DFT results

When a two-dimensional crystal of Bi<sub>5</sub>SbTe<sub>8</sub>Se is calculated with r²SCAN, the ΔE<sub>mix</sub> vs. isostructural 2D Bi<sub>5</sub>SbTe<sub>9</sub> and 2D Bi<sub>5</sub>SbSe<sub>9</sub> is 6.233 meV per atom.
When the (110) surface of γ-CuI (F-43m) (19.0 Å film) is calculated with LDA (remark: doubtful: it includes the strain energy of another functional's geometry), the surface energy γ is 0.25 J/m².
When a neutral N vacancy in TaNbCN (R3m) (28-atom cell) is calculated with GGA-PBE, the electronic DOS in a window of about ±0.4 eV centered on the Fermi energy is 0.329 states/eV per atom.
When monoclinic InGa<sub>3</sub>B<sub>2</sub>P<sub>6</sub> (C2, no. 5) is calculated with GGA-PBEsol, the atomic volume is 17.5 Å³/atom.
We ran MS2 on Mn substituting for Si in Ge5Si (P63mc) (1 in 6) (remark: doubtful: the moment doesn't fit the electron count, so bands are partly filled on this k-mesh) and found that its total spin magnetic moment of the cell is 3.249 Bohr magnetons and its largest atomic spin magnetic moment is 3.460 Bohr magnetons.
When cubic niobium-tin is calculated with GGA-PBEsol, the electronic DOS in a window of about ±0.4 eV centered on the Fermi energy is 1.165 states/eV per atom.
When Co (Fm-3m) is calculated with GGA-PBEsol, the a-axis lattice constant is 3.464 Å. Experiment gives Co (Fm-3m) a = 3.548 Å (α, fcc, phase not stable at room temperature, measurement temperature unclear).
When orthorhombic Hf<sub>2</sub>ZrSnO<sub>8</sub> (Pmmm, no. 47) is calculated with GGA-PBEsol, the bulk elastic modulus is 214 GPa.
When hexagonal Au<sub>2</sub>AlSn (P-6m2, no. 187) is calculated with LDA, the electronic DOS in a window of about ±0.2 eV centered on the Fermi energy is 0.284 states/eV per atom and the mean Fermi velocity ⟨v<sub>F</sub>⟩ is 10.73 10⁵ m/s.
When the (110) surface of Ga3AsSb2 (Cmc21) (8.3 Å film) is calculated with r²SCAN (remark: doubtful: it includes the strain energy of another functional's geometry), the surface energy γ is 0.50 J/m².
We ran PBE+D3(BJ) on the (11-20) facet of hexagonal RbLiO (P6<sub>3</sub>/mmc, no. 194) (film 5.1 angstroms in thickness) and found that its EA is 1.46 eV.
We ran PBE+D3 on tetragonal Mg<sub>3</sub>ZnSe<sub>2</sub>S<sub>2</sub> (P4/mmm, no. 123) and found that its atomic volume is 19.0 Å³/atom.
When the (100) facet of orthorhombic MgCd<sub>2</sub>S<sub>3</sub> (Pmn2<sub>1</sub>, no. 31) (film 6.1 angstroms in thickness) is calculated with r²SCAN, the EA is 3.61 eV.
When rhombohedral Mg<sub>2</sub>TiSnO<sub>6</sub> (R3, no. 146) is calculated with MACE-MPA-0 (machine-learned potential), the atomic volume is 11.2 Å³/atom.
We ran GGA-PBEsol on rhombohedral HfTa<sub>4</sub>C<sub>5</sub> (tetratantalum hafnium pentacarbide) (R-3m, no. 166) and found that its a-axis lattice constant is 3.163 Å and its c-axis length is 38.67 Å.
When the (010) facet of monoclinic PdNiGe<sub>2</sub> (P2<sub>1</sub>/m, no. 11) (film 7.0 angstroms in thickness) is calculated with GGA-PBE, the work function is 4.31 eV.
When a Ga<sub>Sb</sub> (q = 0) center (site 1 of 5) in rhombohedral ordered Ga<sub>0.6</sub>In<sub>0.4</sub>Sb (R3m, no. 160) (supercell of 30 atoms) is calculated with RPBE+D3, the electronic DOS in a window of about ±0.4 eV centered on the Fermi energy is 0.181 states/eV per atom.
We ran r²SCAN on the (110) facet of monoclinic BaThTe<sub>4</sub> (C2/m, no. 12) (film 5.7 angstroms in thickness) and found that its calculated VBM–CBM gap is 1.37 eV.
When rhombohedral Be<sub>3</sub>ZnS<sub>2</sub>Se<sub>2</sub> (R3m, no. 160) is calculated with GGA-PBEsol, the formation enthalpy is -0.85 eV per atom.
We ran GFN1-xTB (tight binding) on Al4PAs3 (I-42m) and found that its shear modulus (VRH average) is 30.71 GPa, its aggregate Young's modulus Y (VRH) is 80.13 GPa, its elastic stiffness c11 is 94.76 GPa, its elastic stiffness c12 is 55.21 GPa, its elastic stiffness c13 is 55.48 GPa and its elastic stiffness c33 is 93.67 GPa.
We ran LDA on the (010) facet of monoclinic IrPtSi<sub>2</sub> (P2<sub>1</sub>/m, no. 11) (film 7.1 angstroms in thickness) and found that its calculated VBM–CBM gap is 0.00 eV.
We ran LDA on a P<sub>C</sub> center (site 1 of 2) in 2H graphite (carbon) (1/36 substitution) (remark: doubtful: the moment doesn't fit the electron count, so bands are partly filled on this k-mesh) and found that its calculated HOMO-LUMO gap is 0.000 eV.
When a two-dimensional crystal of Pt<sub>3</sub>TeSe<sub>5</sub> is calculated with r²SCAN (remark: doubtful), the VBM depth below vacuum is 5.59 eV.
We ran WC on the (11-20) surface of In2CO (R3m) (7.4 Å film) (remark: doubtful: it includes the strain energy of another functional's geometry) and found that its surface energy γ is 1.04 J/m².
When the (100) facet of rutile-type palladium(II) fluoride (film 12.0 angstroms in thickness) is calculated with LDA, the electronic DOS in a window of about ±0.2 eV centered on the Fermi energy is 0.743 states/eV per atom.
We ran LDA on rhombohedral CdHgSSe (R3m, no. 160) and found that its atomic volume is 26.4 Å³/atom.
We ran GGA-PBEsol on the (11-20) facet of wurtzite zinc telluride (film 6.4 angstroms in thickness) and found that its EA is 3.55 eV. In the lab, ZnTe (F-43m) shows an electron affinity of 3.5 eV (approximate value).
When a two-dimensional crystal of orthorhombic ordered W<sub>0.5</sub>Mo<sub>0.5</sub>Te<sub>2</sub> (Pmma, no. 51) (1-layer slab) is calculated with GGA-PBEsol, the EA is 3.66 eV.
When a neutral Si vacancy (site 2 of 3) in W3MoSi8 (Immm) (36-atom cell) is calculated with GGA-PBE, the average outward relaxation of the first-neighbor shell around the defect is -0.034 Å and the largest host-atom relaxation distance is 0.153 Å.
When the (010) facet of monoclinic ordered In<sub>0.25</sub>Ga<sub>0.75</sub>As (Cm, no. 8) (film 10.4 angstroms in thickness) is calculated with GGA-PBE, the VBM depth below vacuum is 5.02 eV.
We ran PW91 on the (001) facet of TiN (titanium nitride) (film 8.5 angstroms in thickness) and found that its work function is 2.86 eV. Experiment gives TiN (Fm-3m) a work function of 4.6 eV.
When rock salt lead telluride is calculated with r²SCAN, the atomic volume is 34.9 Å³/atom. When PbTe (Fm-3m) is measured, the volume is 33.61 Å³/atom (298 K, diffraction).